First-principles data

Q: What does r²SCAN+rVV10 give for rhombohedral bismuth(III) selenide?
A: The electron mass (in the ab plane) is 0.13 m_e and the electron mass (along c) is 0.66 m_e.
Experimentally, it has an electron mass of 0.124 m_e (in the basal plane, cyclotron mass, B parallel to c) and an electron mass of 0.24 m_e (single crystal, along c, 60 K, photon-energy-dependent ARPES).